First-principles data

Within AM05, AlGa2ScN4 [P2/m, No. 10] is found to have an electron band mass of 0.29 m₀.
Within DFT (PBEsol), CdLiRbSe2 [I-4m2, No. 119] is found to have an ε(0) of 11.2.
SnSi3 [P-3m1] (at 6 GPa) was studied in r2SCAN meta-GGA, where its lowest q = 0 optical phonon frequency ν_opt (minus sign if imaginary) equals 47.57 1/cm, its lattice thermal conductivity at 300 K, averaged over x, y and z equals 46.69 W/m-K, its phonon thermal conductivity perpendicular to the c-axis at 300 K equals 55.13 W/m-K, its lattice contribution to the c-axis thermal conductivity at 300 K equals 29.80 W/m-K and its average lattice thermal conductivity of the isotopically pure crystal at 300 K equals 51.80 W/m-K.
Within HSE06 hybrid DFT, rock-salt magnesium selenide [Fm-3m, No. 225] (sheared by +1.8% between the [110] and [001] axes) (remark: without LO-TO splitting) is found to have a maximum zone-center phonon frequency (no LO-TO splitting) of 182 1/cm.
Ag2Ba2SeTeBr2 [P4mm, No. 99] was studied in DFT (PBEsol), where its harmonic mean of the directional hole effective masses equals 0.644 m₀.
Within SG4, orthorhombic lanthanum tantalate is found to have a mean atomic volume of 13.5 Å3/atom. Measurements on it find a volume of 13.72 Å³/atom (diffraction).
Within SevenNet-0+D3(BJ) (machine-learned potential), CaO3 [Aea2] is found to have a B_0 of 70 GPa.
SnGe3S2Se2 [R3m] (-0.5% biaxial strain in the (0001) plane) was studied in r2SCAN meta-GGA (remark: doubtful: it relaxed to a cell whose proportions differ from the given one's by over 8%), where its strain-induced change in total energy equals 0.195 meV atom⁻¹ and its ⟨σ_∥⟩ (tension positive) equals -0.253 GPa.
Hg2SeTe [Pmmn, No. 59] was studied in PBEsol+U+SOC (remark: doubtful), where its density of states within about 0.2 eV of the Fermi energy equals 0.501 states/eV per atom.
Within HSE06 hybrid DFT, NaICl2 [P63/mmc, No. 194] is found to have an electron band mass of 0.57 m₀.
GaIn2AlO4F4 [Cm, No. 8] was studied in r2SCAN meta-GGA, where its electron band mass equals 0.35 m₀.
Within DFT (PBEsol), FeWV2Ta2 [P4mm, No. 99] is found to have a density of states within about 0.2 eV of the Fermi energy of 0.707 states/eV per atom, a degree of spin polarisation around E_F of 11.49 %, a polycrystalline shear modulus in the Voigt-Reuss-Hill approximation of 73.41 GPa, a Hill-averaged Young's modulus of 199.0 GPa, a C11 of 347.7 GPa and a C12 of 184.7 GPa.
Within DFT (PBEsol), CuGaGe [F-43m] is found to have an electrical resistivity at 300 K of 9.7 μΩ cm.
Within WC, MgZr2Ti [P4/mmm] is found to have a formation energy of 0.00 eV per atom.
Within r2SCAN meta-GGA, Hg2Cd3SeTe4 [R3m, No. 160] (biaxially strained by -2.4% in the (10-10) plane) is found to have a strain-induced change in total energy of 7.697 meV atom⁻¹ and a ⟨σ_∥⟩ (tension positive) of -1.506 GPa.
NiAs-type CuSn was studied in DFT-LDA, where its formation energy equals -0.01 eV per atom.
Zn2Ge2P3Sb [C2, No. 5] (-3.6% strain along the [010] axis, no transverse cell relaxation) was studied in DD-r2SCANH, where its computed band-gap energy equals 1.34 eV.
ThCa2S4 [Cmmm, No. 65] was studied in PET-MAD-S 1.6 (machine-learned potential), where its mean atomic volume equals 27.7 Å3/atom.
rutile vanadium dioxide [P42/mnm, No. 136] (at a pressure of 10 GPa) was studied in BEEF-vdW, where its net spin moment equals 0.33 μB/atom.
Within r2SCAN meta-GGA, SnPb2S2Se [P3m1, No. 156] is found to have a mean atomic volume of 26.9 Å3/atom.
T-yttrium niobate was studied in r2SCAN+D3(BJ)-ATM (remark: doubtful: it includes the strain energy of another functional's geometry), where its formation energy equals -3.49 eV per atom.
Within SG4, HgAg2GeTe4 [I-4, No. 82] is found to have a mean atomic volume of 31.2 Å3/atom.
Within r2SCAN meta-GGA, PdAl2 [I4/mmm] is found to have a formation energy of -0.60 eV per atom.
Hg3Cd3Se2Te3S [Cm, No. 8] was studied in MS1 (remark: doubtful: it includes the strain energy of another functional's geometry), where its ΔH_mix relative to Cd3Hg3Se2Te4 (Cm) and Cd3Hg3Se2S4 (Cm) equals 6.454 meV atom⁻¹.